Simulation summary

Within rSCAN, trigonal ordered HfS0.5SeTe0.5 (P3m1) (remark: doubtful: it includes the strain energy of another functional's geometry) is found to have an E_f of -1.26 eV atom⁻¹.

monoclinic ordered Ta0.25Nb1.75CN (C2) (+2.4% biaxial strain parallel to (001), zero out-of-plane strain) was studied in GGA-PBEsol, where its calculated bandgap energy equals 0.00 eV.

Within GGA-PBEsol, layered hexagonal AlN is found to have an average volume per atom of 9.8 Å³/atom. As measured, AlN (P63mc) has a volume of 10.43 Å³/atom (diffraction).

Hf2NbCN2 (Imm2) was studied in GGA-PBEsol, where its average volume per atom equals 11.3 Å³/atom.

half-Heusler TiPtGe (F-43m) was studied in rSCAN, where its average volume per atom equals 17.5 Å³/atom.

rhombohedral GeBi2Te4 (R3m) (under biaxial strain of -1.5% in the (0001) plane) was studied in optB88-vdW, where its average volume per atom equals 34.3 Å³/atom. Measurements on unstrained GeBi2Te4 (R-3m) find a volume of 29.61 Å³/atom (diffraction).

tetragonal ScTaO4 (P-4m2) was studied in LDA, where its a-axis lattice constant equals 3.447 Å, its cell parameter along the c axis equals 5.073 Å and its crystal density equals 7.985 g/cc.

Ca2HfSnO6 (P4/mmm) was studied in SevenNet-0+D3(BJ) (machine-learned potential), where its E_f equals -2.81 eV atom⁻¹.